Formula; Space group; Case; lab value; Theory; Remark; Result
GdPd4In; F-43m; -; -; HISS; -; calculated band gap E_g 0.0 eV
GaNbO4; C2/m; -; a = 12.66, b = 3.792, c = 6.615 Å (diffraction, on the paper's own axes); DFT-HSE06; -; "a 12.48 Å; lattice parameter b 3.784 Å; c 6.606 Å"
Fe4CoNi3B4; Amm2; neutral H interstitial, 36-atom cell, from the pure elements; -; DFT-HSE06; doubtful: it includes the strain energy of another functional's geometry; ΔE_f 0.5 eV
Ga₅AlP₃As₃; #156; tin incorporated on the gallium sublattice (Sn_{Ga}) (site 1 of 5), 1-in-15 replacement; -; AM05; -; "calculated max. energy gap near E_F 0.887 eV; calculated HOMO-LUMO gap 0.000 eV"
Zr₂AlC; #63; -; -; SevenNet-0 (machine-learned potential); -; average volume per atom 18 Å³/atom
TiMoSiC3; P3m1; -; -; r2SCAN+SOC; -; average DOS within approximately ±0.4 eV of the Fermi level 0.228 states/eV per atom
FeNb₂S₆; #12; 2D sheet, 2-layer slab; -; SOGGA; -; magnetic moment 0.2 μ_B/atom
ScCo₄Au; #216; neutral cobalt-on-scandium antisite defect (Co_{Sc}), simulation box of 24 atoms; -; DFT-r2SCAN; -; "average DOS within approximately ±0.4 eV of the Fermi level 0.818 states/eV per atom; spin polarization ratio near the Fermi energy -63.81 %; cell spin magnetic moment 28.59 Bohr magnetons; max. atomic spin moment m_s 2.078 Bohr magnetons"
3C-carborundum; #216; tellurium incorporated on the silicon sublattice (Te_{Si}), 1-in-16 replacement; -; PET-OMat-S (machine-learned potential); -; substitutional energy 5.6 eV
Pd₃Se (110); #63; 13.6 Å slab; -; r2SCAN-L; -; average DOS within approximately ±0.2 eV of the Fermi level 0.599 states/eV per atom
tricalcium dinitride (Ca₃N₂); #164; (112̄0) surface, 7.7 Å slab; -; DFT-HSE06; -; γ_surf 1.0 J/m^2
PdAsO₄ (110); #109; 6.9 Å slab; -; SevenNet-0 (machine-learned potential); -; γ_surf 0.3 J/m^2
TiCu2Al; P2/m; neutral Cu vacancy (next to 4 Al, 6 Cu and 2 Ti), 36-atom cell, from the pure elements; -; DFT-HSE06; doubtful: it includes the strain energy of another functional's geometry; ΔE_f 0.6 eV
ZrRhAu (110); #107; 12.1 Å slab; -; DFT-r2SCAN; -; E_vac − E_F 4.2 eV
ordered Ge₂.₅Si₄.₅C; #25; arsenic incorporated on the germanium sublattice (As_{Ge}) (next to 1 C), 1-in-20 replacement; -; DFT-r2SCAN; -; substitutional energy 0.6 eV
ordered WS₁.₅Te₀.₅; #8; -; -; HSE06+D3(BJ); -; "calculated minimum direct band gap 1.867 eV; harmonic average of the effective mass of holes over crystal directions 0.773 m₀"